First-principles data

Formula, Symmetry, Case, Functional, Cell volume per atom [Å³/atom], expt.
tetragonal In3 Zr1, I4/mmm, -, r2SCAN meta-GGA, 22.4, -
monoclinic Ni1 P1 Se3, C2/m, -, r²SCAN+rVV10, 21.5, -
monoclinic Ir2 Si1 Y2, C2/c, -, r2SCAN meta-GGA, 19.7, -
tetragonal Cu1 Li1 O1, I4/mmm, -, r2SCAN meta-GGA, 11.2, volume = 11.50 Å³/atom (diffraction)
trigonal As2 Cr1 Ni1, P-3m1, -, r2SCAN meta-GGA, 15.3, -
monoclinic I5 P1 Sr4, C2/m, -, r2SCAN meta-GGA, 41.7, -
Y3Pt2Ga9, Immm, -, r2SCAN meta-GGA, 18.3, -
orthorhombic C1 Ga1 Hf3, Cmcm, -, r2SCAN meta-GGA, 16.9, -
tetragonal ordered Hg₀.₂₅Zn₀.₇₅Te, I-42m, -, r2SCAN meta-GGA, 30.1, -
cubic N4 W1 Zr3, Pm-3m, -, r2SCAN meta-GGA, 11.5, -
tetragonal Be1 Hg3 Te4, I-42m, -, r²SCAN+rVV10, 31.0, -
orthorhombic Li1 O8 Ta3, Pma2, spin-paired calculation, r²SCANh, 12.2, Li1 O8 Ta3 (C2/c): volume = 11.41 Å³/atom (diffraction)
YBiTe3, R3m, -, r²SCAN+rVV10, 34.5, -
triclinic As6 Cu11 O26, P-1, -, r²SCAN+U, 11.4, -
Ga4SnSb2Te, I-4, -, HSE06 hybrid DFT, 29.5, -
tetragonal Cu1 Se2 Tl1, I-42d, -, r2SCAN meta-GGA, 25.7, volume = 24.81 Å³/atom (diffraction)
triclinic B2 Fe2 O5, P-1, -, r²SCAN+U, 10.1, -
cubic Cu1 Mn1 Ti2, Fm-3m, -, r2SCAN meta-GGA, 13.6, -
monoclinic Ca2 Mo1 O6 Ta1, P2₁/c, -, r²SCAN+U, 12.3, -
rhombohedral Al3 Fe1 Y2, R-3m, -, r2SCAN meta-GGA, 19.4, -
orthorhombic Ba1 O6 V2, C222, -, r2SCAN meta-GGA, 15.8, -
YMgIn, P-62m, -, r²SCAN+rVV10, 25.1, -
tetragonal Ba1 Co2 Ge2, I4/mmm, -, r2SCAN meta-GGA, 20.2, -
orthorhombic Fe3 Ga3 Mn2, Pmmm, -, r2SCAN meta-GGA, 12.9, -